First-principles data

When Zr3GeO8 (I-42m) is calculated with PET-OMat-S (machine-learned potential), the volume per atom is 11.2 Å³ per atom. When it is measured, the volume is 10.91 Å³/atom (diffraction). We ran DFT-PBE on TaTi4C5 (I4/mmm) (+0.8% isotropic strain within the (100) plane) and found that its volume per atom is 10.5 Å³ per atom. When YTaO4 (P21) (+2.4% isotropic strain within the (001) plane) is calculated with DFT-PBE, the volume per atom is 12.5 Å³ per atom. Experiment gives unstrained YTaO4 (P2/c) a volume of 12.22 Å³/atom (diffraction). We ran DFT-PBEsol on HfZr3WC5 (R3m) (+3% uniaxial strain along [11-20]) and found that its volume per atom is 12.2 Å³ per atom. When Ag2Co3 (R-3m) is calculated with DFT-PBEsol, the volume per atom is 13.0 Å³ per atom. We ran DFT-PBE on ZrO2 (P42/nmc) and found that its volume per atom is 11.6 Å³ per atom. When ZrO2 (P42/nmc) is measured, the volume is 11.13 Å³/atom (diffraction). We ran DFT-PBE on TiSi (Cmmm) (+1.5% uniaxial strain along [001]) and found that its volume per atom is 14.6 Å³ per atom. We ran PET-MAD-S 1.6 (machine-learned potential) on Ag2CuIn (P3m1) and found that its volume per atom is 17.7 Å³ per atom. When TiTa4NbC6 (P3m1) (+1.6% uniaxial strain along [0001]) is calculated with DFT-PBEsol, the volume per atom is 10.9 Å³ per atom. We ran DFT-r2SCAN on NbSi6C7 (R3m) and found that its volume per atom is 10.9 Å³ per atom. When ScGe2SbTe5 (P3m1) (+2% biaxial strain in the (0001) plane) is calculated with rev-vdW-DF2, the volume per atom is 29.8 Å³ per atom. When Co2PtNiSi4 (Pm) is calculated with DFT-r2SCAN, the volume per atom is 12.5 Å³ per atom. When Ag2CdPb (Pmm2) is calculated with DFT-PBE, the volume per atom is 22.3 Å³ per atom. We ran CHGNet 0.3.0 (machine-learned potential) on NaLiNb2O6 (R3) (-1% biaxial strain in the (0001) plane) and found that its volume per atom is 11.9 Å³ per atom. When Zn2PBr (R3m) (-1% isotropic strain within the (0001) plane) is calculated with PET-MAD-S 1.6+D3(BJ) (machine-learned potential), the volume per atom is 22.7 Å³ per atom. When LaPd5 (P6/mmm) is calculated with LAK, the volume per atom is 20.0 Å³ per atom. In experiments on it, the volume is 17.97 Å³/atom (diffraction). We ran PET-OMat-S (machine-learned potential) on Pb5C3Ge2 (Imm2) and found that its volume per atom is 24.2 Å³ per atom. When Sn2SiGe3 (Imm2) is calculated with PET-OMat-S (machine-learned potential), the volume per atom is 27.2 Å³ per atom. When LaH2F (P6/mmm) is calculated with SevenNet-l3i5+D3(BJ) (machine-learned potential), the volume per atom is 16.5 Å³ per atom. We ran GFN1-xTB (tight binding) on Bi3InSeTe5 (Cm) and found that its volume per atom is 29.7 Å³ per atom. When Co3NiSi8 (C2/m) (-1% isotropic strain within the (001) plane) is calculated with DFT-PBE, the volume per atom is 12.7 Å³ per atom. We ran PBE+D3 on Ga3Al2As2Sb3 (R3m) and found that its volume per atom is 27.0 Å³ per atom. We ran DFT (LDA) on GaAl2As3 (P3m1) and found that its volume per atom is 22.3 Å³ per atom. We ran SevenNet-0 (machine-learned potential) on GeTiO4 (Cmmm) and found that its volume per atom is 10.3 Å³ per atom. When Sn6SiO8 (P63mc) (-0.5% uniaxial strain parallel to [0001]) is calculated with PET-OMat-S (machine-learned potential), the volume per atom is 19.0 Å³ per atom. Experiment gives unstrained Sn6SiO8 (P63mc) a volume of 18.77 Å³/atom (diffraction). When B1 CsF is calculated with DFT-PBEsol, the volume per atom is 26.4 Å³ per atom. As measured, it has a volume of 27.11 Å³/atom (diffraction). We ran DFT-PBEsol on InAl3AsBi3 (Cm) (-2.4% isotropic strain within the (001) plane) and found that its volume per atom is 30.0 Å³ per atom. We ran DFT-r2SCAN on Hf2TiMoSi4 (Pmmm) (at 16 GPa) and found that its volume per atom is 14.4 Å³ per atom. We ran SCAN on rock-salt RbCl (Fm-3m) (at 3 GPa) and found that its volume per atom is 31.4 Å³ per atom. In experiments on RbCl (Fm-3m) at ambient pressure, the volume is 35.63 Å³/atom (diffraction). We ran DFT-PBEsol on Sc2In2GaN5 (R3m) (-1% isotropic strain within the (0001) plane) and found that its volume per atom is 11.2 Å³ per atom. When W3MoGeSi7 (Cm) (+1.2% isotropic strain within the (001) plane) is calculated with DFT-PBEsol, the volume per atom is 13.8 Å³ per atom. When In3Ga3N2As4 (Pm) is calculated with MACE-MPA-0 (machine-learned potential), the volume per atom is 21.4 Å³ per atom.